CdZn2S3 in P3m1, -0.8% biaxial strain in the (0001) plane by PBE => calculated energy band gap 1.48 eV
K₂Na₂OI₂ in I4/mmm, under biaxial strain of +1.2% in the (001) plane by vdW-DF-C09 => calculated energy band gap 1.46 eV
B1 aluminum nitride by HSE06 => calculated energy band gap 6.07 eV [experiment: AlN (wurtzite, P63mc): band gap 6.2 eV (300 K, direct)]
PdCoSi₂ in Pmc2₁ by r²SCAN => calculated energy band gap 0.00 eV
kesterite Cu2ZnSnSe4 in I-4, -1.5% biaxial strain in the (001) plane by PBEsol => calculated energy band gap 0.00 eV [experiment: unstrained Cu2ZnSnSe4 (kesterite, I-4): band gap 1.05 eV (300 K, direct)]
PbSiGe₂ in R3m, uniaxial [11̄00] strain of -3% by PW91 => calculated energy band gap 0.00 eV
La₂AlRuO₆ in P4/mmm, at p = 6 GPa by LDA => calculated energy band gap 0.00 eV
Pb2HfZrO6 in P4/mmm by PBEsol => calculated energy band gap 2.36 eV
ZnSn₅O₆ in Cm, at p = 10 GPa by r2SCAN+D3(BJ) => calculated energy band gap 0.00 eV
IrAl₂ in P4/mmm, uniaxial [110] strain of +0.5% by revPBE => calculated energy band gap 0.00 eV
ZnCd₂F₂Br₄ in I4/mmm by PBEsol+U => calculated energy band gap 1.72 eV
stishovite (silica) by HSE06@PBE => calculated energy band gap 8.15 eV [experiment: optical gap 8.75 eV (single crystal, 290 K, optical absorption threshold)]